DFT results

| compound | symmetry | system | method | remark | result | experiment |
|---|---|---|---|---|---|---|
| Al3PAs2 | Pm | C substituting for P (site 1 of 2), 1 in 8 | HSE | - | calculated widest gap near the Fermi level 1.891 eV; calculated gap between filled and empty levels 0.000 eV | - |
| Sr5Mg | P-62m | (10-10) surface, 6.1 Å film | TM | doubtful | density of states within about 0.2 eV of the Fermi level 1.437 states/eV per atom | - |
| Ru2Co2NiSi10 | C2/m | - | HSE | - | density of states within about 0.4 eV of the Fermi level 0.208 states/eV per atom | - |
| Rh2O3(II)-type aluminium oxide | - | Te_Al, 1/16 substitution | LDA | - | net spin moment of the cell 0.999 μB; largest spin moment on one atom 0.386 μB | - |
| orthorhombic CaTiO3 | Pnma | Ba substituting for Ca, 1 in 8 | GW (G₀W₀@r2SCAN) | - | calculated widest gap near the Fermi level 4.048 eV; calculated gap between filled and empty levels 4.048 eV | undoped CaTiO3 (Pnma): band gap 3.6 eV (approximate) |
| FeB-type hafnium monosilicide | - | (001)-oriented surface, 10.4 Å thick layer | r²SCAN | - | work function 4.07 eV | - |
| Sc2MnPd9 | P4/mmm | Hf_Sc, 1/4 substitution | HSE | - | substitution energy -0.28 eV | - |
| Sr2CrTaO6 | I4/m | Va_O[0] (4-fold site), supercell size: 30 atoms, reference: pure elements | r²SCAN | not the ground state | formation energy 6.17 eV | - |
| ZrTa3V8 | P3m1 | Va_V[0] (site 3 of 4), calculated in a cell of 36 atoms | r²SCAN | - | largest shift of a host atom 0.293 Å | - |
| W2CoNi2Si4 | Imm2 | - | r²SCAN | - | calculated band gap 0.00 eV | - |
| Ba2Pd3As3 | Immm | Va_Pd[0] (site 2 of 4), calculated in a cell of 32 atoms | GAM | - | density of states within about 0.4 eV of the Fermi level 0.332 states/eV per atom | - |
| Ru2Co11NiZn2 | I4/mmm | - | GGA-PBEsol | - | density of states within about 0.4 eV of the Fermi level 1.549 states/eV per atom; spin polarisation near the Fermi level -26.17 %; largest spin moment on one atom 1.428 μB; energy of mixing from RuNi6Zn and RuCo6Zn in the P4/mmm structure 7.568 meV/atom | - |
| Nb2CSe2 | P-3m1 | freestanding sheet, number of layers: 2 | r²SCAN | - | density of states within about 0.2 eV of the Fermi level 0.190 states/eV per atom | - |
| Cu2InGaTe4 | I-42m | Si_Ga, 1/4 substitution | HSE | - | calculated widest gap near the Fermi level 0.583 eV; calculated gap between filled and empty levels 0.000 eV | Cu2InGaTe4 (alloy, I-42d): band gap 1.27 eV (film, optical absorption) |
| Ca2RhN2 | I4/mmm | (001) surface, 12.2 Å film | HSE | - | density of states within about 0.2 eV of the Fermi level 0.533 states/eV per atom | - |
| Ba8Au2P2TeSeS2 | Pm | - | HSE | - | volume 36.7 Å³/atom | - |
| Ba3SiO5 | I4/mcm | Ru substituting for Si, 1 in 4 | r2SCAN+D3(BJ)-ATM | - | substitution energy 8.50 eV | - |
| Y6Bi2Sb3Te | P-1 | W_Sb (site 1 of 2), 1/9 substitution | HSE | - | density of states within about 0.4 eV of the Fermi level 0.161 states/eV per atom | - |
| sodium hexafluorobismuthate | R-3 | Va_Na[0], calculated in a cell of 32 atoms | r2SCAN+D3(BJ)-ATM | - | net spin moment of the cell 1 μB; largest spin moment on one atom 0.116 μB | - |
| Be2Hf | P6/mmm | (11-20)-oriented surface, 3.8 Å thick layer | GGA-PBEsol | - | density of states within about 0.2 eV of the Fermi level 1.125 states/eV per atom | - |
| Ta3Fe | Pm-3n | Va_Fe[0], calculated in a cell of 32 atoms | LDA | - | density of states within about 0.4 eV of the Fermi level 0.833 states/eV per atom | - |
| Ca6VO8 | Fm-3m | - | BLYP | - | magnetic moment 0.07 μB/atom | - |
| SnPtO4 | C2/m | freestanding sheet, number of layers: 2 | r2SCAN+D3(BJ) | - | cleavage energy 0.51 J/m2 | - |
| Y3AsTe2 | P-3m1 | Zr_Y (next to 3 As and 3 Te), 1/12 substitution | GGA-PBEsol | - | substitution energy 1.42 eV | - |